[rVV10] L12 Fe3Ni (space group Pm-3m): density of states within about 0.2 eV of the Fermi level = 1.450 states/eV per atom, mean Fermi velocity = 2.446 10⁵ m/s, spin polarisation near the Fermi level = 19.71 %, largest spin moment on one atom = 1.793 μB
[hybrid DFT (HSE06)] H2PbAlO2F3 (space group P-1): lattice constant a = 5.044 Å, lattice constant b = 6.404 Å, lattice constant c = 6.849 Å, density = 5.308 g/cm³, mean distance to the nearest neighbour = 1.479 Å, shortest distance between two atoms = 0.973 Å; vs measured: a = 6.27, b = 6.821, c = 5.057 Å (X-ray diffraction, on the paper's own axes), density 5.47 g/cm³ (artroeite, single crystal, X-ray cell)
[DFT-PBEsol] InGa₃BP₅ (112̄0) (space group R3m, No. 160), thickness t = 5.7 Å (remark: doubtful: the cells may differ in a second way, such as a distortion that only some of them made, so their differences needn't come from the stated change): electron affinity = 4.80 eV
[DFT (r2SCAN)] In4GaAl3P8 (space group Cm), Tl substituting for Al (site 2 of 2), 1 in 6: substitution energy = 1.88 eV
[DFT (r2SCAN)] SnGe₅ (space group Cm, No. 8), neutral point defect Sn_Ge (site 10 of 10), 36-atom host supercell: calculated gap between filled and empty levels = 0.000 eV
[hybrid DFT (HSE06)] Zr₆VNiO₂ (space group Amm2, No. 38): largest spin moment on one atom = 2.143 μB
[DFT (LDA)] C15 NbCr₂ (space group Fd3̄m, No. 227), point defect Hf_Nb, 1 in every 8 substituted: density of states within about 0.4 eV of the Fermi level = 1.050 states/eV per atom
[TASK] In₂AlP₃ (010) (space group Cm, No. 8), thickness t = 12.2 Å: ionization energy = 5.68 eV
[hybrid DFT (HSE06)] tetragonal zircon BiVO4 (space group I41/amd): calculated widest gap near the Fermi level = 3.744 eV, calculated gap between filled and empty levels = 3.744 eV
[DFT-PBEsol] Ca₂PdCuAl₄ (space group Amm2, No. 38): elastic Debye temperature = 404.2 K
[PET-OMAD-S (machine-learned potential)] Sc2AuAg3 (space group P4mm), W substituting for Sc (next to 9 Ag and 1 Au), 1 in 8: substitution energy = 3.69 eV
[hybrid DFT (HSE06)] Sn₂Ge₄SeTe₅ (space group P3m1, No. 156), point defect Ag_Sn (3-fold site), 1 in every 6 substituted (remark: doubtful: it includes the strain energy of another functional's geometry): substitution energy = 0.56 eV